Calculated properties

Compound	Symmetry	Case	Method	Remark	Result	experimental value
F4 Fe1 K1 Na1	Amm2, orthorhombic	with the lattice vectors of KNaMnF4	HSE06	-	largest spin moment on one atom 3.421 μB	-
Mn1 Ni1 O3	R3, rhombohedral	-	PBEsol+U	-	largest spin moment on one atom 2.997 μB	Mn1 Ni1 O3 (R-3): ordered moment = 2.2 μB (for Mn, neutron diffraction)
As2 Cs1 Te7 V1	C2, monoclinic	-	r²SCAN	-	largest spin moment on one atom 1.885 μB	-
Ni4 O8 Pb1 Ti1	F-43m, cubic	-	HSE06	not the ground state	largest spin moment on one atom 1.677 μB	-
Fe4MnO8	C2/m	-	PBE+U	-	largest spin moment on one atom 4.540 μB	-
Bi1 Mn2 O6 Sb1	R3, rhombohedral	(0001) in-plane biaxial strain of +2.25%	PBE+U	-	largest spin moment on one atom 4.029 μB	-
As1 Hf9 Mn3 Re1	P63/mmc, hexagonal	-	PBE	-	largest spin moment on one atom 1.280 μB	-
Sr2NiMoO6	I4/m	+1% uniaxial strain along [100]	r²SCAN	-	largest spin moment on one atom 1.672 μB	Sr2NiMoO6 (I4/m): ordered moment = 1.88 μB (for Ni, at 20 K, by neutron diffraction, on a powder)
O4 Ti1 V1	P21/c, monoclinic	-	vdW-DF-C09	-	largest spin moment on one atom 0.827 μB	-
Ni3Si (trinickel silicide)	Pm-3m, cubic	with the lattice vectors of Ni3Ge	PW91	-	largest spin moment on one atom 0.000 μB; Poisson's ratio (Hill average) 0.278; longitudinal speed of sound in a polycrystal 5.974 km/s; transverse speed of sound in a polycrystal 3.312 km/s; elastic Debye temperature 486.8 K	-
MnCl2 (manganous chloride)	P-3m1, trigonal	-	PBE+D2	not the ground state	largest spin moment on one atom 4.369 μB; energy relative to the R-3m structure 0.12 meV/atom	-
Co2 Ge2 Th1	P4/nmm, tetragonal	spin-polarized, FM	LDA	doubtful	largest spin moment on one atom 0.037 μB	-
CdMnSSe	Cm	+3.6% shear strain between [010] and [001]	r²SCAN	-	largest spin moment on one atom 4.303 μB	-
Ge1 Mn1 O6 Sr2	P-3m1, trigonal	at p = 1.5 GPa	PBE	not the ground state	largest spin moment on one atom 2.681 μB	-
NaMnO2	P-1	-	HSE03	-	largest spin moment on one atom 3.297 μB	ordered moment = 2.92 μB (for Mn, neutron powder diffraction)
hexagonal Gd2O3	P-3m1	-	r²SCAN	-	largest spin moment on one atom 6.837 μB	-
Ag1 Ni1 O4 Pb1	Imma, orthorhombic	-	r²SCAN	-	largest spin moment on one atom 1.300 μB	-
Mg2FeZn2O5	C2/m	-	r²SCAN	-	largest spin moment on one atom 3.610 μB	-
Cr2 O6 Rb1 Y1	P4/mmm, tetragonal	-	HSE06	-	largest spin moment on one atom 1.817 μB	-
C2 Mg1 Mn1 O6	R-3, rhombohedral	-	r²SCAN	-	largest spin moment on one atom 4.600 μB	-
Mn1 Ni1 O4 Tl1	Imma, orthorhombic	-	r²SCAN	-	largest spin moment on one atom 3.690 μB	-
Cd1 Mn1 Te3 Zn1	Imm2, orthorhombic	-	AM05	-	largest spin moment on one atom 4.213 μB	-
In3 Ni2 O14 V3	P31m, trigonal	-	r²SCAN	-	largest spin moment on one atom 1.640 μB	-
Na4NiTeO6	P-1	-	PBE+U	-	largest spin moment on one atom 1.770 μB	-
Mg1 Ni1 O2	P3m1, trigonal	with the lattice vectors of FeNiO2	PBE	-	largest spin moment on one atom 1.583 μB	-
GdCr6Sn6	Cmmm	-	PBE+U	-	largest spin moment on one atom 6.990 μB	-
Fe4 O15 Sr6 Y2	C2, monoclinic	-	r²SCAN	-	largest spin moment on one atom 3.970 μB	-
Li4Cu2Mn2O7	C2/m	-	PBE+U	-	largest spin moment on one atom 3.830 μB	-
ordered Sr0.2Ca0.8Co	P21/m, monoclinic	-	PBE	-	largest spin moment on one atom 1.200 μB	-
As2 Hg1 Ni2 O8	Fddd, orthorhombic	-	r²SCAN	-	largest spin moment on one atom 1.690 μB	-
Al1 Bi2 Co1 O6	Pmm2, orthorhombic	-	SCAN	not the ground state	largest spin moment on one atom 2.977 μB	-
Bi1 Co3 F12	Im-3m, cubic	-	PBE+U	-	largest spin moment on one atom 3.270 μB	-